Computed values

According to DFT-HSE06, BiAlO4 in I41md has a theoretical energy band gap of 1.32 eV.

According to GW (G₀W₀@r²SCAN), RbTaO4H2 in Ama2 has a theoretical energy band gap of 5.34 eV.

According to G0W0 with spin-orbit coupling, KSb3O4Br2 in Amm2 has a theoretical energy band gap of 3.18 eV.

At the DFT-r2SCAN level, InRh4Tb3 in P4/mmm (remark: 4f levels left out) shows a theoretical energy band gap of 0.00 eV.

At the DFT-r2SCAN level, Nb4Ag2O11 in R3c shows a theoretical energy band gap of 2.72 eV. In experiments on it, the band gap is 3.1 eV.

At the r²SCAN+rVV10 level, Cs2NaAl3F12 in R-3m shows a theoretical energy band gap of 8.16 eV.

According to DFT-HSE06, NbNCl2 in Imm2 has a theoretical energy band gap of 1.53 eV.

According to DFT-HSE06, MoSi2P2Te2 in P-6m2 has a theoretical energy band gap of 0.83 eV.

According to DFT-HSE06, BS in P4_2/m has a theoretical energy band gap of 2.74 eV. Experiment gives BS (rhombohedral (r-BS), R-3m) an optical gap of 3.1 eV (powder, absorption onset at 400 nm, p-type, UV-vis absorption).

According to DFT-HSE06, Ba2CdAs2 in Cmc21 has a theoretical energy band gap of 1.03 eV.

According to DD-r²SCANH with spin-orbit coupling, Al2TeO6 in P4_2/mnm has a theoretical energy band gap of 5.80 eV.

According to DFT-HSE06, Ca3SiO in R-3m has a theoretical energy band gap of 1.21 eV. As measured, Ca3SiO (Pnma) has a band gap of 0.87 eV (powder, diffuse reflectance).

According to DFT-HSE06, corundum-type Nb2Mg4O9 has a theoretical energy band gap of 5.38 eV.

At the DFT-HSE06 level, CsRbB2H8 in R-3m shows a theoretical energy band gap of 6.88 eV.

According to DFT-HSE06, NaPbBiSe3 in Pm has a theoretical energy band gap of 0.66 eV.

According to DFT-HSE06, MgGeO3 in R3c has a theoretical energy band gap of 4.72 eV. Experiment gives MgGeO3 (Pbca) an optical gap of 5.68 eV (polycrystal, 295 K, diffuse reflectance).

According to DFT-r2SCAN, Be3Pd in I4/mmm has a theoretical energy band gap of 0.00 eV.

According to DFT-HSE06, CdCuGeSi2As5 in P1 has a theoretical energy band gap of 0.89 eV.

According to DFT-HSE06, LiAlH4 in I41/a has a theoretical energy band gap of 5.03 eV.

At the DFT-HSE06 level, V2O5 in P212121 shows a theoretical energy band gap of 3.02 eV. As measured, V2O5 (Pmmn) has a band gap of 2.2 eV.

At the DFT-HSE06 level, TeBr2Cl2 in P2/c shows a theoretical energy band gap of 3.11 eV.

At the GW (G₀W₀@r²SCAN) level, SbSeBr in Pnma shows a theoretical energy band gap of 2.15 eV. Experimentally, SbSeBr (Pnma) has a band gap of 1.84 eV (SbSI type).

According to DFT-HSE06, Sr2CuAsS in P63/mmc has a theoretical energy band gap of 0.95 eV.

At the DD-r²SCANH with spin-orbit coupling level, TaRb3Se4 in Pnma shows a theoretical energy band gap of 4.12 eV.